Simulation summary

PBE run on Al₅P₃As₂ [I4̄m2, tetragonal] finished: harmonic mean of the directional hole effective masses = 0.298 m₀, arithmetic mean of the Voigt and Reuss shear moduli = 44.11 GPa, isotropic Young's modulus in the Voigt–Reuss–Hill (VRH) scheme = 111.0 GPa, C11 = 144.0 GPa, C12 = 29.56 GPa
MACE-MPA-0 (machine-learned potential) run on Ta₅CrC₆ [Cmmm, orthorhombic] finished: K0 = 352 GPa
HSE06@PBE run on Zn₃SSeTe [P3m1, trigonal], (0001) in-plane biaxial strain of +1.5% finished: calculated minimum direct energy gap = 1.130 eV
revTPSS run on Mo₂Ni₃Ag₃ [Pm, monoclinic] (remark: doubtful: it includes the strain energy of another functional's geometry) finished: ΔHf = 0.4 eV atom⁻¹
PBE+D3(BJ) run on SnCSi2Te8 [P3m1] finished: V/N = 54 Å³ per atom
PBE run on Ta₂AuAg [Pmmm, orthorhombic] finished: unit cell dimension a = 2.892 Å, length of lattice vector b = 4.221 Å, unit cell dimension c = 5.771 Å, density ρ = 15.72 g/cm³, average nearest-neighbor distance = 2.882 Å
r2SCAN run on CdGa2O4 [I-4] finished: ΔHf = -1.8 eV atom⁻¹; vs measured: CdGa2O4 (Fd-3m): formation enthalpy -1356 kJ/mol (298 K, Kubaschewski's thermochemical tables)
PBEsol run on AlGaCO [R3m, rhombohedral], under 5 GPa pressure finished: change in cell volume = -3.792 %
PBEsol run on hexagonal-diamond germanium finished: K0 = 66 GPa; vs measured: Ge (Fd-3m): bulk modulus 77 GPa (experimental reference value)
SevenNet-l3i5+D3(BJ) (machine-learned potential) run on Rb₃TaO₈ [I4̄2m, tetragonal] finished: V/N = 17 Å³ per atom; vs measured: volume 16.76 Å³/atom (diffraction)
GFN1-xTB (tight binding) run on GeSi₃ [Pmm2, orthorhombic], under 2 GPa pressure (remark: doubtful: the gap is so narrow that the bands may be inverted) finished: harmonic mean of the directional hole effective masses = 0.236 m₀
PET-MAD-S 1.6 (machine-learned potential) run on Ru3Pt [P-6m2], -1% biaxial strain in the (0001) plane finished: V/N = 14 Å³ per atom
HSE06 run on zinc-blende InP [F-43m], -2% uniaxial strain along [110] finished: calculated minimum direct energy gap = 1.171 eV; vs measured: unstrained InP (zinc blende, F-43m): band gap 1.34 eV (300 K)
SevenNet-l3i5 (machine-learned potential) run on BiSbTe₃ [Cc, monoclinic] finished: V/N = 36 Å³ per atom
MACE-MPA-0 (machine-learned potential) run on Pb₂SnTiO₆ [Pmm2, orthorhombic] finished: V/N = 15 Å³ per atom
LDA run on AuCuNiSn [Pmn21], +1% uniaxial strain along [001] finished: electronic density of states near the Fermi level (within about 0.2 eV) = 0.463 states/eV per atom
WC run on Fe₇Co₆Ni [P2/m, monoclinic] finished: electronic density of states near the Fermi level (within about 0.4 eV) = 0.842 states/eV per atom, spin polarisation of the electronic states near the Fermi level = -62.24 %, maximum spin magnetic moment on a single atom = 2.807 μB
PBEsol run on BST 50/50 [P4mm, tetragonal] finished: CBM effective mass = 0.61 m₀
optB88-vdW run on InC [Fm3̄m, cubic] finished: ΔHf = 1.4 eV atom⁻¹
LDA run on δ-titanium(II) hydride [Fm3̄m, cubic], uniaxially strained by +1.2% along [111] finished: V/N = 7 Å³ per atom; vs measured: unstrained TiH2 (Fm-3m): volume 7.42 Å³/atom (diffraction)
r2SCAN run on RuCoNiSi6 [P3m1], +5.4% shear strain between [1-100] and [11-20] finished: electronic density of states near the Fermi level (within about 0.2 eV) = 0.335 states/eV per atom
PBE run on Sc2LuAlO6 [R3] finished: density ρ = 5.575 g/cm³, average nearest-neighbor distance = 2.008 Å, unit cell dimension a = 5.306 Å, unit cell dimension c = 14.21 Å, average distance from the Lu site to its 6 nearest neighbors = 2.240 Å
optB88-vdW run on ZrRuN2 [R-3m], +3% uniaxial strain along [11-20] finished: E(ε) − E(0) = 12.66 meV atom⁻¹, axial stress under uniaxial loading (tensile positive) = 12.69 GPa
HSE06 run on molybdenum(IV) telluride, two-dimensional structure, biaxial strain ε∥ = +0.5% finished: electron affinity χ = 3.5 eV